tetragonal CuNiZr<sub>4</sub> (space group I422, tetragonal) was studied in OFR2, where its volume equals 18.2 Å³/atom.

Within rVV10, cubic helium (He) (space group Im-3m, cubic) (at a pressure of 1.5 GPa) (remark: doubtful: two programs disagree under rVV10) is found to have a volume of 10.5 Å³/atom.

hcp indium was studied in WC, where its volume equals 26.0 Å³/atom. Experimentally, In (I4/mmm) has a volume of 25.49 Å³/atom (diffraction).

tetragonal BaFLaS<sub>2</sub> (space group P4/nmm, tetragonal) was studied in DFT-r2SCAN, where its volume equals 26.1 Å³/atom.